crystal; symmetry; case; method; result; measured
Ru; Im-3m; -; GGA-PBEsol; volume 13.7 Å³/atom; Ru (P63/mmc): volume 13.57 Å³/atom (diffraction)
Cs2Cu2TiSe4; P4_2/mcm; at a pressure of 0.5 GPa; GGA-PBE; CBM effective mass 0.81 m0; -
MnCoNiGe; F-43m; -; SevenNet-l3i5 (machine-learned potential); minimum optical phonon frequency ω_min at the Γ point (imaginary modes negative) 84.03 cm-1; -
W; -; -; r²SCAN; "elastic stiffness c44 147.5 GPa; Poisson's ratio (Voigt–Reuss–Hill average) 0.292; isotropic aggregate VP 5.293 km s⁻¹; transverse wave speed cT in a polycrystalline solid 2.867 km s⁻¹; Debye temperature ΘD from the average sound velocity 380.3 K"; C44 161 GPa (bcc, single crystal, 298 K), Poisson's ratio 0.29 (bcc), longitudinal speed of sound 5.2 km/s (298 K), transverse speed of sound 2.865 km/s (bcc, polycrystal, powder-sintered, density 18.780 g/cm3), Debye temperature 310 K (bcc, 298 K)